Calculated properties

At the rVV10 level, AlCr₂C MAX phase in No. 194 shows a V/N of 11.3 Å^3/atom.
According to HSE06+D3, ThSi in Pnma has a lattice parameter along the a axis of 7.825 angstrom, a length of lattice vector b of 4.065 angstrom and a c-axis length of 5.825 angstrom. When ThSi (Pnma) is measured, a = 7.88, b = 4.15, c = 5.89 Å (diffraction, on the paper's own axes).
According to HSE06, Pt2Si in I4/mmm has a heat of formation of -0.85 eV/atom. In the lab, it shows a formation enthalpy of -190 kJ/mol, or -0.64 eV/atom (298.15 K, calorimetry).
At the rVV10 level, rock-salt TiC in Fm-3m shows a K0 of 244 GPa. Experimentally, it has a bulk modulus of 242 GPa (NaCl structure, from elastic constants).
At the RPBE level, YLF (YLiF₄) shows a V/N of 12.9 Å^3/atom. In experiments on it, the volume is 11.93 Å³/atom (diffraction).
According to B3LYP, cubic perovskite IrBaO₃ has a lattice parameter along the a axis of 4.064 angstrom. Measurements on it find a = 4.101 Å (diffraction).
At the r2SCAN+rVV10 level, orthorhombic CrB shows a lattice parameter along the a axis of 2.900 angstrom, a length of lattice vector b of 7.801 angstrom and a c-axis length of 2.908 angstrom. In the lab, CrB (Cmcm) shows a = 2.967, b = 7.868, c = 2.931 Å (Guinier-Hägg X-ray diffraction, on the paper's own axes).
According to revTPSS, B₄C in No. 8 has a shear modulus of a randomly oriented polycrystal of 197 GPa, a tensile modulus (isotropic) of 466 GPa and a ν (polycrystalline) of 0.179. When B4C (R-3m) is measured, the shear modulus is 200 GPa (ceramic, average over several tests, plate impact tests), the Young's modulus is 448 GPa (293 K) and the Poisson's ratio is 0.17 (ceramic, hot pressed).
At the HSEsol level, ZnCr2O4 in Fd-3m (remark: of the electrons alone, at long wavelengths) shows an index of refraction of 2.10 and an optical birefringence of 0.000.
According to r2SCAN+rVV10, hexagonal NbB₂ has a V/N of 9.2 Å^3/atom.
According to PBE0, m-ZrLi₂O₃ has a heat of formation of -2.85 eV/atom. Measurements on ZrLi2O3 (C2/c) find a formation enthalpy of -1760.2 kJ/mol (298.15 K).
At the HSE06 level, η-carbide-type Ni₂Ti₄O shows a magnetic moment per atom of 0.51 Bohr magnetons per atom.
At the r2SCAN+D3 level, monticellite (MgCaSiO₄) shows a K0 of 114 GPa. In the lab, it shows a bulk modulus of 113 GPa (monticellite, single crystal, pressure derivative assumed 4, static compression XRD).
According to BLYP, α-Co₂Si has a magnetic moment per atom of 0.26 Bohr magnetons per atom.
At the LAK level, CeOs4P12 in Im-3 shows a heat of formation of -0.62 eV/atom.
According to r2SCAN0, ilmenite TiMgO₃ has a lattice parameter along the a axis of 5.021 angstrom and a c-axis length of 13.786 angstrom. Experimentally, it has a = 5.055, c = 13.894 Å (ilmenite-type rhombohedral, powder XRD).
At the PBE level, orthorhombic PdSe₂ in No. 61 shows a V/N of 24.9 Å^3/atom. In experiments on PdSe2 (Pbca), the volume is 21.20 Å³/atom (diffraction).
According to rVV10, cubic Zr₃N₄ has a lattice parameter along the a axis of 6.847 angstrom. Measurements on Zr3N4 (I-43d) find a = 6.74 Å (cubic (c-Zr3N4)).
According to revPBE, CaC2-type SrC₂ has a lattice parameter along the a axis of 4.178 angstrom and a c-axis length of 6.851 angstrom. When SrC2 (I4/mmm) is measured, a = 4.11, c = 6.68 Å (tetragonal).
At the AM05 level, zinc-blende CdSe in F-43m shows a shear modulus of a randomly oriented polycrystal of 16.4 GPa, a tensile modulus (isotropic) of 44.3 GPa, a ν (polycrystalline) of 0.350, a C11 of 61.9 GPa, a C12 of 42.8 GPa and a C13 of 42.8 GPa. In experiments on CdSe (F-43m), the Young's modulus is 53 GPa (film, on GaSb (211)B substrate, nanoindentation). In experiments on CdSe (P63mc), the shear modulus is 15.3 GPa and the Poisson's ratio is 0.37.
At the QSGW level, chalcopyrite CdGeAs₂ (structure from r2SCAN with the rVV10 vdW correction) shows a computed bandgap energy of 0.66 eV. Measurements on CdGeAs2 (I-42d) find a band gap of 0.57 eV.
According to G0W0@PBE, B1 NaF (single point on the r2SCAN geometry) has a computed bandgap energy of 11.37 eV. As measured, it has a band gap of 11.5 eV (approximate value).
According to vdW-DF2, beta-FeSi₂ has a computed lowest direct bandgap of 0.47 eV. Experiment gives it a smallest direct gap of 0.87 eV (β, 77 K, optical measurements).
At the r2SCAN0 level, LiBO2 in P21/c shows a V/N of 9.1 Å^3/atom. As measured, it has a volume of 9.26 Å³/atom (diffraction).